| crystal | space group | experimental value | method | result |
|---|---|---|---|---|
| Al3In5P2Sb6 | Pm | - | r²SCAN | D_calc 4.926 g cm⁻³; mean distance to the closest neighbouring atom 2.636 Å; unit cell dimension a 7.654 Å; lattice constant b 4.410 Å; cell length c 14.68 Å; conventional unit-cell parameter β 99.93 deg |
| La3GaAl4O12 | Cm | - | HSE06 | D_calc 4.911 g cm⁻³; mean distance to the closest neighbouring atom 1.889 Å; unit cell dimension a 11.12 Å; lattice constant b 7.395 Å; cell length c 7.238 Å; conventional unit-cell parameter β 116.7 deg |
| NaCuAgPS4 | I-4 | - | PBEsol | D_calc 3.691 g cm⁻³; mean distance to the closest neighbouring atom 2.237 Å; unit cell dimension a 5.939 Å; cell length c 9.022 Å; mean Cu–neighbor distance (4 nearest neighbors) 2.272 Å; mean Ag–neighbor distance (4 nearest neighbors) 2.522 Å |
| Sc4AsTe3Se | Cm | - | r²SCAN | D_calc 5.122 g cm⁻³; mean distance to the closest neighbouring atom 2.727 Å; unit cell dimension a 12.59 Å; lattice constant b 5.831 Å; cell length c 8.854 Å; conventional unit-cell parameter β 134.4 deg |
| In2TaNbO8 | P2 | - | r²SCAN | D_calc 7.196 g cm⁻³; mean distance to the closest neighbouring atom 1.961 Å; unit cell dimension a 4.855 Å; lattice constant b 5.807 Å; cell length c 5.170 Å; conventional unit-cell parameter β 91.18 deg |
| HfZrH4S4 | C2/m | - | r2SCAN+D3(BJ) | D_calc 3.482 g cm⁻³; mean distance to the closest neighbouring atom 1.822 Å; unit cell dimension a 17.67 Å; lattice constant b 3.650 Å; cell length c 6.316 Å; conventional unit-cell parameter β 109.8 deg |
| In2AlGaNAs3 | Aem2 | - | r²SCAN | D_calc 5.382 g cm⁻³; mean distance to the closest neighbouring atom 2.264 Å; unit cell dimension a 7.922 Å; lattice constant b 7.972 Å; cell length c 11.04 Å; average nearest-neighbor distance for aluminum atoms 1.898 Å |
| Sr2Mn4Si3Ge | Amm2 | - | r²SCAN | D_calc 4.604 g cm⁻³; mean distance to the closest neighbouring atom 2.694 Å; unit cell dimension a 6.069 Å; lattice constant b 6.063 Å; cell length c 10.82 Å; mean Ge–neighbor distance (4 nearest neighbors) 2.586 Å |
| Ga6NSb2PAs2 | Pm | - | r²SCAN | D_calc 5.354 g cm⁻³; mean distance to the closest neighbouring atom 2.309 Å; unit cell dimension a 6.893 Å; lattice constant b 3.963 Å; cell length c 9.728 Å; conventional unit-cell parameter β 90.17 deg |
| Ba4Mg4PbGe3 | I4mm | - | r²SCAN | D_calc 4.915 g cm⁻³; mean distance to the closest neighbouring atom 3.083 Å; unit cell dimension a 6.731 Å; cell length c 15.98 Å; mean Pb–neighbor distance (4 nearest neighbors) 3.002 Å; mean Ge–neighbor distance (4 nearest neighbors) 2.862 Å |
| SrMg5Se6 | C2/m | - | HSE06 | D_calc 4.285 g cm⁻³; mean distance to the closest neighbouring atom 2.691 Å; unit cell dimension a 6.869 Å; lattice constant b 11.92 Å; cell length c 6.858 Å; conventional unit-cell parameter β 109.5 deg |
| Eu2Zn4Si3Ge | Amm2 | - | PBEsol | D_calc 6.739 g cm⁻³; mean distance to the closest neighbouring atom 2.573 Å; unit cell dimension a 5.886 Å; lattice constant b 5.890 Å; cell length c 10.27 Å; mean Si–neighbor distance (5 nearest neighbors) 2.460 Å |
| Nb9Te4Se2 | C2/m | - | r2SCAN+D3(BJ) | D_calc 7.795 g cm⁻³; mean distance to the closest neighbouring atom 2.747 Å; unit cell dimension a 14.68 Å; lattice constant b 4.887 Å; cell length c 11.53 Å; conventional unit-cell parameter β 129.2 deg |
| Ga4Al4As6BiSb | Pm | - | PBEsol | D_calc 4.917 g cm⁻³; mean distance to the closest neighbouring atom 2.482 Å; unit cell dimension a 7.129 Å; lattice constant b 4.108 Å; cell length c 13.67 Å; conventional unit-cell parameter β 100.0 deg |
| Ba2SrZr2PbO9 | P-3m1 | - | HSE06 | D_calc 6.707 g cm⁻³; mean distance to the closest neighbouring atom 2.256 Å; unit cell dimension a 5.931 Å; cell length c 7.281 Å; mean Ba–neighbor distance (12 nearest neighbors) 2.977 Å; mean Sr–neighbor distance (12 nearest neighbors) 2.950 Å |
| Mg3ZnMo4O16 | C2 | - | HSE06 | D_calc 4.945 g cm⁻³; mean distance to the closest neighbouring atom 1.844 Å; unit cell dimension a 9.385 Å; lattice constant b 11.42 Å; cell length c 6.776 Å; conventional unit-cell parameter β 134.0 deg |
| TlAlSe2 | I4/mcm | a = 8.131, c = 6.325 Å | PBEsol | D_calc 6.419 g cm⁻³; mean distance to the closest neighbouring atom 2.609 Å; unit cell dimension a 7.981 Å; cell length c 6.324 Å; mean Al–neighbor distance (4 nearest neighbors) 2.424 Å |
| Co8CN3 | C2/m | - | r²SCAN | D_calc 8.117 g cm⁻³; mean distance to the closest neighbouring atom 1.867 Å; unit cell dimension a 8.515 Å; lattice constant b 5.630 Å; cell length c 6.156 Å; conventional unit-cell parameter β 133.2 deg |
| In2Sb4O8BrCl | I4/mmm | - | r²SCAN | D_calc 6.439 g cm⁻³; mean distance to the closest neighbouring atom 2.315 Å; unit cell dimension a 5.273 Å; cell length c 17.81 Å; mean Br–neighbor distance (20 nearest neighbors) 3.530 Å; mean Cl–neighbor distance (20 nearest neighbors) 3.530 Å |
| TiAlBr5Cl | P1 | - | r²SCAN | D_calc 4.168 g cm⁻³; mean distance to the closest neighbouring atom 2.472 Å; unit cell dimension a 6.344 Å; lattice constant b 6.383 Å; cell length c 6.794 Å; mean Br–neighbor distance (2 nearest neighbors) 2.554 Å |
| Ti3Ta2NbGeSi2 | Amm2 | - | r²SCAN | D_calc 8.425 g cm⁻³; mean distance to the closest neighbouring atom 2.585 Å; unit cell dimension a 3.549 Å; lattice constant b 11.85 Å; cell length c 6.817 Å; mean Nb–neighbor distance (11 nearest neighbors) 2.877 Å |
| SnPb3HgSe5 | Cm | - | r²SCAN | D_calc 7.853 g cm⁻³; lattice constant b 4.255 Å; cell length c 10.51 Å; mean Pb–neighbor distance (6 nearest neighbors) 3.083 Å |
| Ni2ZnSnPb3 | Cm | - | r²SCAN | D_calc 10.29 g cm⁻³; mean distance to the closest neighbouring atom 2.672 Å; mean Sn–neighbor distance (4 nearest neighbors) 2.718 Å; mean Pb–neighbor distance (4 nearest neighbors) 2.793 Å |
| Zn4CdIn3Ga4 | I4mm | - | r²SCAN | D_calc 7.139 g cm⁻³; mean distance to the closest neighbouring atom 2.691 Å; unit cell dimension a 5.706 Å; cell length c 14.25 Å; mean In–neighbor distance (5 nearest neighbors) 2.944 Å; mean Cd–neighbor distance (5 nearest neighbors) 2.952 Å |
| Ca4Ir4Ga2SiGe | I4mm | - | r²SCAN | D_calc 7.894 g cm⁻³; mean distance to the closest neighbouring atom 2.644 Å; unit cell dimension a 5.970 Å; cell length c 13.80 Å; mean Si–neighbor distance (4 nearest neighbors) 2.391 Å; mean Ge–neighbor distance (4 nearest neighbors) 2.497 Å |
| LaAuCuPt | Cmc21 | - | r²SCAN | D_calc 12.25 g cm⁻³; mean distance to the closest neighbouring atom 2.685 Å; unit cell dimension a 4.380 Å; lattice constant b 10.75 Å; cell length c 6.847 Å; mean Cu–neighbor distance (5 nearest neighbors) 2.637 Å |
| Pd3Au2SnAs2 | Cm | - | PBEsol | D_calc 11.70 g cm⁻³; mean distance to the closest neighbouring atom 2.577 Å; unit cell dimension a 15.27 Å; lattice constant b 3.397 Å; cell length c 5.713 Å; conventional unit-cell parameter β 109.8 deg |
| CSn3 | Pmmn | - | r²SCAN | D_calc 6.162 g cm⁻³; mean distance to the closest neighbouring atom 2.212 Å; unit cell dimension a 3.694 Å; lattice constant b 8.308 Å; cell length c 6.465 Å; average nearest-neighbor distance for tin atoms 2.215 Å |
| AgAlSiTeSe3 | P1 | - | HSE06 | D_calc 4.724 g cm⁻³; mean distance to the closest neighbouring atom 2.395 Å; unit cell dimension a 5.851 Å; lattice constant b 6.024 Å; cell length c 6.626 Å; mean Te–neighbor distance (3 nearest neighbors) 2.636 Å |
| V8Ni7Rh | Imm2 | - | r²SCAN | D_calc 7.963 g cm⁻³; mean distance to the closest neighbouring atom 2.471 Å; unit cell dimension a 6.016 Å; lattice constant b 10.27 Å; cell length c 6.222 Å; mean Rh–neighbor distance (13 nearest neighbors) 2.655 Å |
| Zr4Ti4Zn4Ga3Si | I222 | - | PBEsol | D_calc 6.702 g cm⁻³; mean distance to the closest neighbouring atom 2.803 Å; unit cell dimension a 5.824 Å; lattice constant b 7.708 Å; cell length c 11.65 Å; mean Ga–neighbor distance (12 nearest neighbors) 2.855 Å |
| Ti3Ru3Ir2PtSn3 | Imm2 | - | r²SCAN | D_calc 12.20 g cm⁻³; mean distance to the closest neighbouring atom 2.727 Å; unit cell dimension a 4.190 Å; lattice constant b 12.56 Å; cell length c 7.153 Å; mean Ir–neighbor distance (12 nearest neighbors) 2.816 Å |